Within revTPSS, AlO(OH) (space group Pmn21) is found to have an E_f of -2.3 eV atom⁻¹. In experiments on AlO(OH) (boehmite, Cmcm), the formation enthalpy is -987.4 kJ/mol, or -2.558 eV/atom (298 K).
Within MACE-MPA-0 (a learned potential that was trained on PBE), at its own relaxed structure and not DFT's, rocksalt SrO is found to have a volume of 18 Å³ per atom. When it is measured, the volume is 17.01 Å³/atom (diffraction).
BaB6 (space group #221) was studied in DFT-LDA, where its elastic stiffness coefficient c33 equals 416 GPa, its elastic stiffness coefficient c44 equals 114 GPa and its elastic stiffness coefficient c66 equals 114 GPa.
NaI (space group Fm-3m) was studied in PBE+D3 (remark: without LO-TO splitting), where its maximum zone-center phonon frequency (no LO-TO splitting) equals 128 cm-1. Experiment gives NaI (Fm-3m) a highest zone-centre phonon of 115 cm⁻¹ (film, far-infrared transmission).